| compound | symmetry | system | functional | remark | result | expt. |
|---|---|---|---|---|---|---|
| MoZrSe₂Te₂ | P2/m, no. 10 | - | rVV10 | - | magnetic moment 0.08 μB per atom | - |
| Sc4Au3In | R-3m | - | HSE06 | - | volume 20.2 Å³ per atom | - |
| SnPb₂S₂Te | P3m1, no. 156 | - | PET-MAD-S 1.6 (machine-learned potential) | - | elastic constant C44 38.06 GPa; Poisson's ratio (Hill average) 0.291; longitudinal speed of sound in a polycrystal 3.402 km/s; transverse speed of sound in a polycrystal 1.847 km/s; elastic Debye temperature 200.4 K | - |
| Hg₅ZnSe₂Te₄ | Cm, no. 8 | at 2 GPa | HISS | - | volume 30.4 Å³ per atom | - |
| MnSi₂ (manganese disilicide) | P6₄22, no. 181 | on the lattice of VSi2 | HSE06 | - | density of states within about 0.2 eV of the Fermi level 0.273 states/eV per atom; spin polarisation near the Fermi level 19.64 %; largest spin moment on one atom 3.094 μB | - |
| Nb₃Ta₂Ti | P4/mmm, no. 123 | -1.5% uniaxial strain along [110] | r2SCAN | - | density of states within about 0.2 eV of the Fermi level 1.613 states/eV per atom; energy relative to the unstrained cell 1.133 meV/atom; uniaxial stress, positive in tension -1.366 GPa | - |
| Sr₂SiF₈ | C2/m, no. 12 | - | HSE06 | doubtful: it includes the strain energy of another functional's geometry | formation energy -3.76 eV per atom | - |
| Cd₂Cs₂SSe₂ | C2/m, no. 12 | -1% biaxial strain in the (100) plane | PBEsol | - | lowest optical phonon at the zone centre (negative if imaginary) 27.06 cm⁻¹ | - |
| AuCsC₂ | P4/mmm, no. 123 | - | PBEsol | - | formation energy 0.26 eV per atom | - |
| ZnCo₂V | P4/mmm, no. 123 | +3% shear strain between [110] and [001] | PBEsol | - | density of states within about 0.2 eV of the Fermi level 1.216 states/eV per atom; mean Fermi velocity 1.627 10⁵ m/s; energy relative to the unstrained cell 2.791 meV/atom; shear stress 2.684 GPa | - |
| Na₂RbP | Fm3̄m, no. 225 | - | MACE-MPA-0 (machine-learned potential) | - | longitudinal speed of sound in a polycrystal 3.880 km/s; transverse speed of sound in a polycrystal 1.975 km/s; elastic Debye temperature 225.6 K | - |
| GdIr2Si2 | I4/mmm | -2% biaxial strain in the (001) plane | HSE06 | - | magnetic moment 0.00 μB per atom | - |
| WN2 | P-6m2 | - | r2SCAN+SOC | - | volume 9.5 Å³ per atom | WN2 (R-3m): volume = 13.18 Å³/atom (diffraction) |
| HgCd2Zn3Te6 | P3m1 | - | rVV10 | doubtful: the gap is so narrow that the bands may be crossed or inverted | calculated band gap 0.02 eV | - |
| L10 iron platinum | - | +2% uniaxial strain along [100] | r2SCAN-L | - | density of states within about 0.2 eV of the Fermi level 0.681 states/eV per atom; mean Fermi velocity 4.847 10⁵ m/s; spin polarisation near the Fermi level -50.09 %; largest spin moment on one atom 3.049 μB; energy relative to the unstrained cell 3.824 meV/atom; uniaxial stress, positive in tension 5.120 GPa | FePt (P4/mmm): ordered moment = 2.8 μB (for Fe, by neutron diffraction, on a bulk sample) |
| H | I4/mmm | - | MACE-MPA-0+D3(BJ) (machine-learned potential) | - | volume 10.2 Å³ per atom | - |
| B₂AsSb | R3m, no. 160 | - | HSE06 | - | volume 15.7 Å³ per atom | - |
| Ta₂O₅ (tantalum(V) oxide) | Cmmm, no. 65 | +4.5% shear strain between [001] and [100] | r2SCAN+D3(BJ) | - | calculated band gap 2.67 eV | unstrained Ta2O5 (phase not stated): band gap = 4.0 eV (approximate) |
| HfTa₂SiC₄ | P3m1, no. 156 | - | HSE06 | - | density of states within about 0.2 eV of the Fermi level 0.273 states/eV per atom; shear modulus (Hill average) 70.17 GPa; Young's modulus (Hill average) 189.0 GPa; elastic constant C11 333.3 GPa; elastic constant C12 132.2 GPa; elastic constant C13 134.1 GPa | - |
| W₄Ta | P1̄, no. 2 | - | LAK | - | density of states within about 0.4 eV of the Fermi level 0.353 states/eV per atom | - |
| Mg2CdZnO4 | Cm | - | PBEsol+U | doubtful | hole mass (harmonic mean over directions) 1.291 m_e | - |
| PbGeSi₂O₈ | Immm, no. 71 | - | PBEsol | - | lowest optical phonon at the zone centre (negative if imaginary) 91.13 cm⁻¹; mean electronic relative permittivity 4.659; mean lattice thermal conductivity at 300 K 7.250 W/(m K); mean lattice thermal conductivity at 300 K with a single isotope of each element 7.309 W/(m K); long-wavelength refractive index (mean over directions) 2.159 | - |
| BiMgCaI | R3̄m, no. 166 | - | rVV10 | without LO-TO splitting | highest zone-center phonon 235 cm⁻¹ | - |
| AuAg₃Ba₄As₂P₂ | Imm2, no. 44 | - | HISS | - | calculated band gap 0.69 eV | - |
| Ga₃CuAs₂Te₂ | P4̄m2, no. 115 | +1% biaxial strain in the (110) plane, other dimensions held | r2SCAN | without LO-TO splitting | highest zone-center phonon 253 cm⁻¹ | - |
| ordered MgLaCuSi₁.₅Ge₀.₅ | C2, no. 5 | - | r2SCAN | - | mean distance from the Cu site to its 8 nearest neighbours 2.795 Å | - |
| InZnZrHf | I4/mmm, no. 139 | - | r2SCAN | - | volume 19.8 Å³ per atom | - |
| La₂AsTe | R3̄m, no. 166 | +1% biaxial strain in the (11-20) plane | r2SCAN | - | volume 32.4 Å³ per atom | - |
| Ba2CrSbO6 | C2/m | on the lattice of Sr2CrSbO6 | PBEsol | - | magnetic moment 0.30 μB per atom | - |
| Ni₂TaSi₂ | I4/mmm, no. 139 | - | TPSS | doubtful: it includes the strain energy of another functional's geometry | formation energy -0.54 eV per atom | - |
| LaSc2Ga3 | P4/mmm | - | WC | - | density of states within about 0.4 eV of the Fermi level 0.622 states/eV per atom | - |
| arsenopyrite-type FeAsTe | - | -1% uniaxial strain along [010] | PET-OMat-S (machine-learned potential) | - | volume 18.0 Å³ per atom | - |